Calculated properties

Within PBEsol on HSE06 bands + SOC, MgZnSSe (space group Pmm2, orthorhombic) ((001) in-plane biaxial strain of +1%) is found to have an isotropically averaged electron mobility μ_e at 300 K of 329.9 cm² V⁻¹ s⁻¹, an average electron mobility μ_e parallel to the strain plane at 300 K of 328.8 cm² V⁻¹ s⁻¹, an electron mobility μ_⊥ (perpendicular to the strained plane, T = 300 K) of 332.2 cm² V⁻¹ s⁻¹, a hole mobility μ_h at 300 K (averaged over directions) of 27.49 cm² V⁻¹ s⁻¹, a hole mobility at 300 K averaged over directions in the strained plane of 30.25 cm² V⁻¹ s⁻¹ and a component of the hole mobility tensor normal to the strained plane at 300 K of 21.96 cm² V⁻¹ s⁻¹.

Within PBEsol on HSE06 bands + SOC, CsNa2P (space group R3m, rhombohedral) is found to have an isotropically averaged electron mobility μ_e at 300 K of 284.9 cm² V⁻¹ s⁻¹, a μ_e,ab (300 K) of 297.1 cm² V⁻¹ s⁻¹ and a 300 K electron mobility along the crystallographic c-axis of 260.5 cm² V⁻¹ s⁻¹.

Within PBEsol on HSE06 bands + SOC, AlBP2 (space group R3m, rhombohedral) (under 3 GPa pressure) (remark: doubtful) is found to have an isotropically averaged electron mobility μ_e at 300 K of 552.3 cm² V⁻¹ s⁻¹, a μ_e,ab (300 K) of 474.7 cm² V⁻¹ s⁻¹, a 300 K electron mobility along the crystallographic c-axis of 707.6 cm² V⁻¹ s⁻¹, a hole mobility μ_h at 300 K (averaged over directions) of 332.1 cm² V⁻¹ s⁻¹, a basal-plane μ_p at 300 K of 445.7 cm² V⁻¹ s⁻¹ and a mobility of holes in the c direction at 300 K of 104.8 cm² V⁻¹ s⁻¹.

Within PBEsol on HSE06 bands + SOC, wurtzite AlAs (space group P6_3mc, hexagonal) (-1.2% uniaxial strain parallel to [0001]) is found to have an isotropically averaged electron mobility μ_e at 300 K of 270.4 cm² V⁻¹ s⁻¹, a μ_e along the stress axis at 300 K of 109.9 cm² V⁻¹ s⁻¹, a mean transverse electron mobility (⊥ to the loading axis, 300 K) of 350.7 cm² V⁻¹ s⁻¹ and a hole mobility μ_h at 300 K (averaged over directions) of 172.9 cm² V⁻¹ s⁻¹. As measured, unstrained AlAs (F-43m) has a hole mobility of 105 cm²/(V s) (300 K). As measured, unstrained AlAs (cubic, F-43m) has an electron mobility of 180 cm²/(V s) (300 K).

Within PBEsol on HSE06 bands + SOC, ScAsO4 (space group Cmmm, orthorhombic) is found to have an isotropically averaged electron mobility μ_e at 300 K of 213.2 cm² V⁻¹ s⁻¹.

Within PBEsol on HSE06 bands + SOC, AuPS2 (space group Pm) is found to have an isotropically averaged electron mobility μ_e at 300 K of 120.8 cm² V⁻¹ s⁻¹ and a hole mobility μ_h at 300 K (averaged over directions) of 18.52 cm² V⁻¹ s⁻¹.

α-SnS (space group Pnma, orthorhombic) was studied in PBEsol on HSE06 bands + SOC, where its isotropically averaged electron mobility μ_e at 300 K equals 207.7 cm² V⁻¹ s⁻¹, its average electron mobility μ_e parallel to the strain plane at 300 K equals 236.7 cm² V⁻¹ s⁻¹, its electron mobility μ_⊥ (perpendicular to the strained plane, T = 300 K) equals 149.5 cm² V⁻¹ s⁻¹, its hole mobility μ_h at 300 K (averaged over directions) equals 35.55 cm² V⁻¹ s⁻¹, its hole mobility at 300 K averaged over directions in the strained plane equals 50.01 cm² V⁻¹ s⁻¹ and its component of the hole mobility tensor normal to the strained plane at 300 K equals 6.623 cm² V⁻¹ s⁻¹. Measurements on it find an electron mobility of 13 cm²/(V s) (orthorhombic) and a hole mobility of 90 cm²/(V s) (295 K).

Within PBEsol on HSE06 bands + SOC, beta-Mg3As2 (space group P-3m1, trigonal) is found to have an isotropically averaged electron mobility μ_e at 300 K of 189.7 cm² V⁻¹ s⁻¹, a μ_e,ab (300 K) of 179.3 cm² V⁻¹ s⁻¹, a 300 K electron mobility along the crystallographic c-axis of 210.6 cm² V⁻¹ s⁻¹, a hole mobility μ_h at 300 K (averaged over directions) of 140.6 cm² V⁻¹ s⁻¹, a basal-plane μ_p at 300 K of 55.05 cm² V⁻¹ s⁻¹ and a mobility of holes in the c direction at 300 K of 311.8 cm² V⁻¹ s⁻¹.

Within PBEsol on HSE06 bands + SOC, HfSnS4 (space group P-3m1, trigonal) ((0001) in-plane biaxial strain of +1%) is found to have an isotropically averaged electron mobility μ_e at 300 K of 52.38 cm² V⁻¹ s⁻¹, an average electron mobility μ_e parallel to the strain plane at 300 K of 61.55 cm² V⁻¹ s⁻¹, an electron mobility μ_⊥ (perpendicular to the strained plane, T = 300 K) of 34.04 cm² V⁻¹ s⁻¹, a hole mobility μ_h at 300 K (averaged over directions) of 14.77 cm² V⁻¹ s⁻¹ and a hole mobility at 300 K averaged over directions in the strained plane of 6.278 cm² V⁻¹ s⁻¹.

Within PBEsol on HSE06 bands + SOC, wurtzite GaP is found to have an isotropically averaged electron mobility μ_e at 300 K of 188.9 cm² V⁻¹ s⁻¹, a μ_e,ab (300 K) of 206.2 cm² V⁻¹ s⁻¹, a 300 K electron mobility along the crystallographic c-axis of 154.5 cm² V⁻¹ s⁻¹, an average electron mobility μ_e parallel to the strain plane at 300 K of 180.3 cm² V⁻¹ s⁻¹, an electron mobility μ_⊥ (perpendicular to the strained plane, T = 300 K) of 206.1 cm² V⁻¹ s⁻¹ and a hole mobility μ_h at 300 K (averaged over directions) of 238.5 cm² V⁻¹ s⁻¹. When GaP (F-43m) is measured, the electron mobility is 200 cm²/(V s) and the hole mobility is 150 cm²/(V s) (300 K, handbook's upper value for pure samples). When GaP (zincblende, F-43m) is measured, the electron mobility is 150 cm²/(V s) (300 K, intrinsic) and the electron mobility is 160 cm²/(V s) (300 K, drift mobility).

Within PBEsol on HSE06 bands + SOC, In2AlP2As (space group P3m1, trigonal) is found to have an isotropically averaged electron mobility μ_e at 300 K of 3111 cm² V⁻¹ s⁻¹, a μ_e,ab (300 K) of 3187 cm² V⁻¹ s⁻¹, a 300 K electron mobility along the crystallographic c-axis of 2958 cm² V⁻¹ s⁻¹, an average electron mobility μ_e parallel to the strain plane at 300 K of 3187 cm² V⁻¹ s⁻¹, an electron mobility μ_⊥ (perpendicular to the strained plane, T = 300 K) of 2958 cm² V⁻¹ s⁻¹ and a hole mobility μ_h at 300 K (averaged over directions) of 185.7 cm² V⁻¹ s⁻¹.

Within PBEsol on HSE06 bands + SOC, Al2PAs (space group P3m1, trigonal) is found to have an isotropically averaged electron mobility μ_e at 300 K of 224.2 cm² V⁻¹ s⁻¹, a μ_e,ab (300 K) of 279.2 cm² V⁻¹ s⁻¹, a 300 K electron mobility along the crystallographic c-axis of 114.0 cm² V⁻¹ s⁻¹, a μ_e along the stress axis at 300 K of 114.0 cm² V⁻¹ s⁻¹, a mean transverse electron mobility (⊥ to the loading axis, 300 K) of 279.2 cm² V⁻¹ s⁻¹ and a hole mobility μ_h at 300 K (averaged over directions) of 249.2 cm² V⁻¹ s⁻¹.